{"formula": "Pb₃Hg₂S₄Se", "sg": "I4̄m2, no. 119", "xc": "HSE06 hybrid DFT", "density [g cm⁻³]": 6.307, "⟨dNN⟩ [Å]": 2.733, "a [Å]": 4.444, "c-axis lattice parameter [Å]": 32.79, "average distance from the Pb site to its 4 nearest neighbors [Å]": 2.846}
{"formula": "Sb₁₀Te₃", "sg": "R3̄m, no. 166", "xc": "r²SCAN+D3(BJ)", "density [g cm⁻³]": 6.544, "⟨dNN⟩ [Å]": 2.965, "a [Å]": 4.316, "c-axis lattice parameter [Å]": 75.52, "first-shell ⟨d⟩ at the Sb site [Å]": 2.974, "measured": "a = 4.289, c = 75.51 Å (293 K, diffraction)"}
{"formula": "Pb₂TiO₃F₂", "sg": "P4/nmm, no. 129", "xc": "HSE06 hybrid DFT", "density [g cm⁻³]": 7.865, "⟨dNN⟩ [Å]": 2.160, "a [Å]": 3.831, "c-axis lattice parameter [Å]": 15.78, "first-shell ⟨d⟩ at the Pb site [Å]": 2.608}
{"formula": "V4AuAlGe2", "sg": "P-6m2", "xc": "r2SCAN meta-GGA", "density [g cm⁻³]": 8.174, "⟨dNN⟩ [Å]": 2.673, "a [Å]": 2.782, "c-axis lattice parameter [Å]": 17.37, "average distance from the Ge site to its 6 nearest neighbors [Å]": 2.655}
{"formula": "C₂H₉N₄Se₄P", "sg": "Cc, no. 9", "xc": "rVV10", "density [g cm⁻³]": 2.546, "⟨dNN⟩ [Å]": 1.309, "a [Å]": 7.922, "lattice constant b [Å]": 7.603, "c-axis lattice parameter [Å]": 18.91, "∠(a, c) of the conventional cell [°]": 93.12}
{"formula": "MoZr2N", "sg": "Immm", "xc": "r2SCAN meta-GGA", "density [g cm⁻³]": 7.238, "⟨dNN⟩ [Å]": 2.139, "a [Å]": 3.343, "lattice constant b [Å]": 3.984, "c-axis lattice parameter [Å]": 10.07, "average distance from the Mo site to its 2 nearest neighbors [Å]": 1.992}
{"formula": "CaIn₂GeO₆", "sg": "R3̄, no. 148", "xc": "r2SCAN meta-GGA", "density [g cm⁻³]": 5.470, "⟨dNN⟩ [Å]": 2.012, "a [Å]": 5.340, "c-axis lattice parameter [Å]": 16.17, "average distance from the In site to its 3 nearest neighbors [Å]": 2.110}
{"formula": "ordered Mg₀.₄Cd₀.₄Zn₀.₂Se", "sg": "Imm2, no. 44", "xc": "r2SCAN meta-GGA", "density [g cm⁻³]": 4.598, "⟨dNN⟩ [Å]": 2.558, "a [Å]": 4.209, "lattice constant b [Å]": 4.212, "c-axis lattice parameter [Å]": 29.89, "average distance from the Se site to its 4 nearest neighbors [Å]": 2.583}